First-principles data

compound  space group  theory  volume per atom [Å3/atom]  expt.
Cd2SrF6  P-31m  SevenNet-0 (machine-learned potential)  17.3  -
Al5Nb3  Fmm2  MACE-MPA-0 (machine-learned potential)  16.8  -
Ag2AuHf  I4/mmm  HISS  18.0  -
Sn3Fe6Si2Ge  Immm  r²SCAN  12.8  -
In2Al2PAs3  C2/m  r²SCAN  20.0  -
Mo3ZrN2  Amm2  r2SCAN+D3(BJ)  13.0  -
Pb4SSe2Te  R3m  r²SCAN  30.0  -
Pt2Zr2GeSi  R3m  PET-OMat-S (machine-learned potential)  19.5  -
Rb2TaSI5  I4mm  PBEsol  38.3  -
2H-CrS2  P6_3/mmc  r2SCAN+rVV10  16.4  -
CO2  C2  r²SCAN  9.1  CO2 (Pa-3): volume 14.82 Å³/atom (150 K, diffraction)
Cu2Pt3Ba  P6/mmm  HSEsol  17.6  -
Pt3TeS3Se2  P3m1  r2SCAN+rVV10+SOC  20.3  -
SrRbH2F  P4/mmm  r2SCAN-L  21.3  -
BiZr2NaTe2  R-3m  HSE06  27.8  -
YCl  C2/m  rVV10  28.0  -